{"compound": "TaWNb2", "space_group": "Fm-3m", "system": "on the lattice of TaWMo2", "method": "r2SCAN meta-GGA", "electronic density of states near the Fermi level (within about 0.2 eV) [states/eV per atom]": 0.913, "mean Fermi velocity ⟨v_F⟩ [10⁵ m/s]": 6.930}
{"compound": "NaTl-type LiZn", "space_group": "Fd-3m", "system": "+5.4% shear strain between [001] and [110]", "method": "GGA-PBEsol", "electronic density of states near the Fermi level (within about 0.2 eV) [states/eV per atom]": 0.305, "mean Fermi velocity ⟨v_F⟩ [10⁵ m/s]": 10.05, "isotropically averaged Drude plasma energy [eV]": 7.965, "ρ_0λ averaged over transport directions [10⁻¹⁶ Ω m²]": 8.292, "strain energy [meV atom⁻¹]": 6.481, "shear stress τ [GPa]": 2.824}
{"compound": "rock salt hafnium(III) nitride", "space_group": "Fm-3m", "system": "under biaxial strain of -2.4% in the (110) plane", "method": "PBE+SOC", "electronic density of states near the Fermi level (within about 0.2 eV) [states/eV per atom]": 0.283, "mean Fermi velocity ⟨v_F⟩ [10⁵ m/s]": 11.04}
{"compound": "MoCoAgCu", "space_group": "I-4m2", "system": "on the lattice of MoCoNiCu", "method": "GGA-PBEsol", "electronic density of states near the Fermi level (within about 0.2 eV) [states/eV per atom]": 0.825, "mean Fermi velocity ⟨v_F⟩ [10⁵ m/s]": 2.445, "largest local magnetic moment (spin contribution) [μ_B]": 0.000, "isotropically averaged Drude plasma energy [eV]": 3.676, "intraband plasma frequency ω_p (E ∥ ab) [eV]": 4.233, "c-axis unscreened plasma energy [eV]": 2.172}
{"compound": "γ-titanium monoaluminide", "system": "under an applied pressure of 6 GPa", "method": "r2SCAN meta-GGA", "electronic density of states near the Fermi level (within about 0.2 eV) [states/eV per atom]": 0.773, "mean Fermi velocity ⟨v_F⟩ [10⁵ m/s]": 4.213}
{"compound": "tetragonal HfN3NbV", "space_group": "I4mm", "method": "GGA-PBEsol", "electronic density of states near the Fermi level (within about 0.2 eV) [states/eV per atom]": 0.543, "Hill shear modulus [GPa]": 110.2, "aggregate Young's modulus Y (VRH) [GPa]": 294.0, "second-order elastic constant C11 [GPa]": 527.8, "second-order elastic constant C12 [GPa]": 280.2, "second-order elastic constant C13 [GPa]": 134.6}
{"compound": "alpha-titanium", "method": "r2SCAN meta-GGA", "electronic density of states near the Fermi level (within about 0.2 eV) [states/eV per atom]": 0.902, "mean Fermi velocity ⟨v_F⟩ [10⁵ m/s]": 3.158, "isotropically averaged Drude plasma energy [eV]": 3.916, "intraband plasma frequency ω_p (E ∥ ab) [eV]": 3.856, "c-axis unscreened plasma energy [eV]": 4.032, "ρ_0λ averaged over transport directions [10⁻¹⁶ Ω m²]": 11.98, "measured": "plasma energy = 2.52 eV (Drude fit by eye to infrared optical constants)"}
{"compound": "tetragonal IrLaSi3", "space_group": "I4mm", "system": "under biaxial strain of +1% in the (001) plane", "method": "PW91", "electronic density of states near the Fermi level (within about 0.2 eV) [states/eV per atom]": 0.337, "strain energy [meV atom⁻¹]": 2.484, "avg. in-plane stress (+ = tension) [GPa]": 2.021}
{"compound": "trigonal Al3Pt2", "space_group": "P-3m1", "method": "GGA-PBEsol", "electronic density of states near the Fermi level (within about 0.2 eV) [states/eV per atom]": 0.173, "Hill shear modulus [GPa]": 82.13, "aggregate Young's modulus Y (VRH) [GPa]": 211.7, "second-order elastic constant C11 [GPa]": 265.5, "second-order elastic constant C12 [GPa]": 116.2, "second-order elastic constant C13 [GPa]": 107.0}
{"compound": "B2 RuZr", "space_group": "Pm-3m", "system": "under an applied pressure of 2 GPa", "method": "GGA-PBEsol", "electronic density of states near the Fermi level (within about 0.2 eV) [states/eV per atom]": 0.305, "mean Fermi velocity ⟨v_F⟩ [10⁵ m/s]": 7.056, "isotropically averaged Drude plasma energy [eV]": 5.047, "ρ_0λ averaged over transport directions [10⁻¹⁶ Ω m²]": 15.30}
{"compound": "hexagonal C2VW", "space_group": "P-6m2", "method": "r2SCAN+SOC", "electronic density of states near the Fermi level (within about 0.2 eV) [states/eV per atom]": 0.493, "mean Fermi velocity ⟨v_F⟩ [10⁵ m/s]": 4.856}
{"compound": "NiAs-type CuSn", "method": "GGA-PBE", "electronic density of states near the Fermi level (within about 0.2 eV) [states/eV per atom]": 0.330, "mean Fermi velocity ⟨v_F⟩ [10⁵ m/s]": 11.53}
{"compound": "epsilon-tantalum(III) nitride", "space_group": "P-62m", "system": "under an applied pressure of 3 GPa", "method": "GGA-PBE", "electronic density of states near the Fermi level (within about 0.2 eV) [states/eV per atom]": 0.090}
{"compound": "tetragonal Al2RhRu", "space_group": "P4/mmm", "method": "GGA-PBEsol", "electronic density of states near the Fermi level (within about 0.2 eV) [states/eV per atom]": 0.405, "mean Fermi velocity ⟨v_F⟩ [10⁵ m/s]": 5.638, "Hill shear modulus [GPa]": 122.6, "aggregate Young's modulus Y (VRH) [GPa]": 309.6, "second-order elastic constant C11 [GPa]": 380.9, "second-order elastic constant C12 [GPa]": 130.8}
{"compound": "CaC2-type yttrium dicarbide", "system": "under an applied pressure of 12 GPa", "method": "r2SCAN+SOC", "electronic density of states near the Fermi level (within about 0.2 eV) [states/eV per atom]": 0.225, "mean Fermi velocity ⟨v_F⟩ [10⁵ m/s]": 10.20}
{"compound": "tetragonal LaP2Ru2", "space_group": "I4/mmm", "method": "WC", "electronic density of states near the Fermi level (within about 0.2 eV) [states/eV per atom]": 0.495}
{"compound": "rock salt scandium monoarsenide", "method": "DFT-LDA", "electronic density of states near the Fermi level (within about 0.2 eV) [states/eV per atom]": 0.139, "isotropically averaged Drude plasma energy [eV]": 3.108, "ρ_0λ averaged over transport directions [10⁻¹⁶ Ω m²]": 37.47}
{"compound": "trigonal NbW2", "space_group": "P-3m1", "method": "GGA-PBEsol", "electronic density of states near the Fermi level (within about 0.2 eV) [states/eV per atom]": 0.442, "mean Fermi velocity ⟨v_F⟩ [10⁵ m/s]": 8.054, "isotropically averaged Drude plasma energy [eV]": 7.807, "intraband plasma frequency ω_p (E ∥ ab) [eV]": 7.835, "c-axis unscreened plasma energy [eV]": 7.752, "ρ_0λ averaged over transport directions [10⁻¹⁶ Ω m²]": 7.838}
{"compound": "O3-NaTiO2", "space_group": "R-3m", "method": "AM05", "electronic density of states near the Fermi level (within about 0.2 eV) [states/eV per atom]": 0.479, "mean Fermi velocity ⟨v_F⟩ [10⁵ m/s]": 3.239}
{"compound": "β-tin Si", "space_group": "I41/amd", "method": "PW91", "electronic density of states near the Fermi level (within about 0.2 eV) [states/eV per atom]": 0.358, "mean Fermi velocity ⟨v_F⟩ [10⁵ m/s]": 12.71}
{"compound": "cubic Ga2LiRu", "space_group": "Fm-3m", "method": "GGA-PBEsol", "electronic density of states near the Fermi level (within about 0.2 eV) [states/eV per atom]": 0.415, "mean Fermi velocity ⟨v_F⟩ [10⁵ m/s]": 7.131, "Hill shear modulus [GPa]": 47.96, "aggregate Young's modulus Y (VRH) [GPa]": 128.3, "second-order elastic constant C11 [GPa]": 153.3, "second-order elastic constant C12 [GPa]": 121.2}
{"compound": "IrO2", "space_group": "P42/mnm", "system": "at 3 GPa", "method": "DFT-LDA", "electronic density of states near the Fermi level (within about 0.2 eV) [states/eV per atom]": 0.448}
{"compound": "hcp scandium", "space_group": "P63/mmc", "method": "r2SCAN meta-GGA", "electronic density of states near the Fermi level (within about 0.2 eV) [states/eV per atom]": 1.929, "Hill shear modulus [GPa]": 28.04, "aggregate Young's modulus Y (VRH) [GPa]": 71.94, "second-order elastic constant C11 [GPa]": 99.24, "second-order elastic constant C12 [GPa]": 43.86, "second-order elastic constant C13 [GPa]": 28.68, "measured": "shear modulus = 28.8 GPa (hcp, polycrystal), Young's modulus = 74.4 GPa (CRC handbook value), C11 = 99.3 GPa (α, hcp, 300 K), C12 = 44.8 GPa (single crystal, 300 K), C13 = 29.5 GPa (single crystal, 300 K)"}
{"compound": "trigonal Ag3Ga", "space_group": "P-3m1", "method": "optB86b-vdW", "electronic density of states near the Fermi level (within about 0.2 eV) [states/eV per atom]": 0.286, "mean Fermi velocity ⟨v_F⟩ [10⁵ m/s]": 10.67}